DFT results

LaTi2Ni (space group P4/mmm) / r2SCAN+rVV10 / enthalpy of formation: 0.06 eV/atom
BaYO2Cl (space group P4mm) / TASK (remark: doubtful) / orientationally averaged effective hole mass (harmonic average): 4.294 m0
Cd₂HfSnO₆ (space group R3, rhombohedral), -3% biaxial strain in the (0001) plane / r2SCAN / out-of-plane strain ε⊥ for the (0001) orientation: 3.535 %
TlSeO₃F (space group P2₁/m, monoclinic) / N12 / average ε∞: 3.948 / static refractive index n(0) averaged over directions: 1.987
BeMg₂ZnSeTe₃ (space group Amm2, orthorhombic) / HSE06 / softest optical mode frequency at q = 0 (negative if unstable): 49.95 cm-1
PdIn₂ (space group Fm3̄m, cubic) / RPA@r2SCAN / enthalpy of formation: -0.45 eV/atom
Ni3AgN (space group Pm-3m), +3% biaxial strain in the (001) plane / PBEsol / softest optical mode frequency at q = 0 (negative if unstable): 135.1 cm-1
P₂O₂Te (space group I4/mmm, tetragonal) / LDA / mean atomic volume: 13.6 A^3/atom
Zr2CoIr3In2 (space group C222), +1% biaxial strain in the (010) plane / HSEsol / mean atomic volume: 16.3 A^3/atom
Mg5AsP7 (space group Cm) / r2SCAN / orientationally averaged effective hole mass (harmonic average): 0.485 m0
HfZrCS (space group P6₃mc, hexagonal) / rev-vdW-DF2 (remark: doubtful: it includes the strain energy of another functional's geometry) / enthalpy of formation: -1.56 eV/atom
Ga₂Al₄P₃As₃ (space group Pmm2, orthorhombic) / TASK (remark: doubtful) / CBM effective mass: 0.36 m0
wolframite InTaO₄ (space group P2/c, monoclinic), -1% biaxial strain in the (001) plane / HSE12s / mean atomic volume: 11.8 A^3/atom; vs experimental value: unstrained InTaO4 (P2/c): volume = 11.98 Å³/atom (diffraction)
W2TiSe4Te2 (space group P3m1), on the lattice of W2CrSe4Te2 / r2SCAN / calculated E_gap: 0.00 eV
MgZnGeO₄ (space group Cmc2₁, orthorhombic) / MS1 (remark: doubtful: the cell and its end members may not have kept one structure) / excess enthalpy over a mechanical mixture of Cmc21 Mg₂GeO₄ and Cmc21 Zn₂GeO₄: 0.152 meV atom⁻¹
Bi₂O₂Te (space group I4/mmm, tetragonal) / HSE06 / calculated E_gap: 0.28 eV
Sr₆AuN (space group C2/m, monoclinic) / LDA (remark: without LO-TO splitting) / highest-frequency Γ mode without LO–TO splitting: 296 cm-1
LiHF₂ (space group R3̄m, rhombohedral) / RPA@r2SCAN / enthalpy of formation: -2.40 eV/atom; vs experimental value: formation enthalpy = -945.3 kJ/mol (298 K)
PdAuAgIn (space group I4̄m2, tetragonal), -2.4% biaxial strain in the (100) plane / PBEsol / density of electronic states g(E) within roughly 0.2 eV on either side of the Fermi level: 0.371 states/eV per atom / average electron speed at the Fermi level: 9.395 10⁵ m/s / total energy per atom referenced to zero strain: 6.565 meV atom⁻¹ / average of the two in-plane principal stresses (tension taken as positive): -3.188 GPa
PdCo₂Sn₄ (space group R3̄m, rhombohedral) / BEEF-vdW / mean atomic volume: 19.8 A^3/atom
Ti₂As (space group P4/nmm, tetragonal) / HSE06 (remark: without LO-TO splitting) / highest-frequency Γ mode without LO–TO splitting: 406 cm-1
HgGa₄P₄S (space group R3m, rhombohedral) / PET-MAD-S 1.6 (machine-learned potential) / enthalpy of formation: -0.47 eV/atom
LaSO (space group I4/mmm, tetragonal) / SCAN / calculated lowest direct band-gap energy E_dir: 2.284 eV
HfSnO4 (space group Cmmm) / mBJ / calculated lowest direct band-gap energy E_dir: 4.180 eV
BaCaAg4S4 (space group C2/m) / PBEsol (remark: doubtful) / average ε∞: 8.086 / static refractive index n(0) averaged over directions: 2.844
CsCaCl₃ (space group P4/mbm, tetragonal) / r2SCAN / mean atomic volume: 31.7 A^3/atom
Ta2W3IrAl2 (space group P4mm) / PBEsol / C33: 381.8 GPa / C44: 89.47 GPa / ν (Hill average): 0.364
BaMgPH (space group P6₃mc, hexagonal), -3% biaxial strain in the (0001) plane / DD-RSH-CAM / calculated E_gap: 2.01 eV
HfV₂Al₄ (space group I4/mmm, tetragonal) / HSE06 / mean atomic volume: 15.5 A^3/atom
Pd₅InSb (space group P4/mmm, tetragonal) / optB86b-vdW / density of electronic states g(E) within roughly 0.2 eV on either side of the Fermi level: 0.206 states/eV per atom
Ti2HfRh3 (space group P4/mmm) / HSEsol / density of electronic states g(E) within roughly 0.2 eV on either side of the Fermi level: 0.561 states/eV per atom
Sc2SbBi (space group P63/mmc), at 1 GPa / PBEsol / softest optical mode frequency at q = 0 (negative if unstable): 59.34 cm-1